{"formula": "Cu2HOI", "sg": "Pnma", "case": "at 16 GPa", "xc": "PBEsol", "D_calc [g/cm³]": 7.493, "average nearest-neighbor distance ⟨dNN⟩ [angstrom]": 1.723, "smallest first-neighbour distance of oxygen [angstrom]": 0.999, "longest O–neighbour distance in the first coordination sphere [angstrom]": 0.999, "relative change in volume ΔV/V0 [%]": -30.01}
{"formula": "LaTiAl4", "sg": "P6/mmm", "case": "+3% uniaxial strain along [11-20]", "xc": "PET-MAD-S 1.6 (machine-learned potential)", "total energy per atom referenced to zero strain [meV atom⁻¹]": 5.637, "uniaxial stress (+ tensile, − compressive) [GPa]": 2.924}
{"formula": "Ni2SiO4", "sg": "Fd-3m", "case": "(111) biaxial strain, ε = +2.4%", "xc": "AM05", "magnetic moment [μ_B/atom]": 0.6}
{"formula": "h-BN", "xc": "LDA", "average electron effective mass [m_0]": 0.51}
{"formula": "GeSi2O6", "sg": "C2", "case": "-3% uniaxial strain along [100], other dimensions held", "xc": "PBE0@PBE", "computed band gap [eV]": 7.2}
{"formula": "CaZn2Sb2", "sg": "P-3m1", "case": "(0001) biaxial strain, ε = +1.5%", "xc": "PET-MAD-S 1.6 (machine-learned potential)", "cell volume per atom [Å3/atom]": 26, "measured": "unstrained CaZn2Sb2 (P-3m1): volume = 25.50 Å³/atom (diffraction)"}
{"formula": "TaNbN2", "sg": "Imm2", "xc": "PBE", "cell volume per atom [Å3/atom]": 11}
{"formula": "CuZnO2", "sg": "P4/nmm", "xc": "WC", "D(E) averaged from about 0.2 eV below to about 0.2 eV above EF [states/eV per atom]": 0.305}
{"formula": "PdNiGeSi", "sg": "Pmc21", "case": "uniaxial strain ∥ [100]: +2.4%", "xc": "LDA", "D(E) averaged from about 0.2 eV below to about 0.2 eV above EF [states/eV per atom]": 0.239, "total energy per atom referenced to zero strain [meV atom⁻¹]": 2.780, "uniaxial stress (+ tensile, − compressive) [GPa]": 2.617}
{"formula": "PbZnSeTe", "sg": "R3m", "xc": "PBEsol", "D_calc [g/cm³]": 7.842, "average nearest-neighbor distance ⟨dNN⟩ [angstrom]": 2.838, "unit-cell parameter a [angstrom]": 4.131, "unit-cell parameter c [angstrom]": 20.60, "mean Pb-site bond distance (CN = 6) [angstrom]": 3.111}
{"formula": "SiO2", "sg": "I41/amd", "xc": "PBE", "unit-cell parameter a [angstrom]": 3.525, "unit-cell parameter c [angstrom]": 8.534, "D_calc [g/cm³]": 3.763, "average nearest-neighbor distance ⟨dNN⟩ [angstrom]": 1.773, "measured": "SiO2 (amorphous, fused quartz fiber): density = 2.2 g/cm³"}
{"formula": "SnGeSi2O8", "sg": "Immm", "case": "uniaxial strain ∥ [100]: -1%", "xc": "rigid-ion Morse (force field)", "cell volume per atom [Å3/atom]": 9}
{"formula": "MgPb", "sg": "Pmma", "case": "(001) biaxial strain, ε = +1.5%", "xc": "r2SCAN", "cell volume per atom [Å3/atom]": 26}
{"formula": "HfPtTe4", "sg": "P2/m", "xc": "rVV10", "cell volume per atom [Å3/atom]": 30}
{"formula": "CsCl-type LiPb", "xc": "PET-OMat-S (machine-learned potential)", "bulk modulus [GPa]": 33}
{"formula": "NaAgF2", "sg": "P3m1", "xc": "r2SCAN", "formation energy per atom [eV/atom]": -2.1}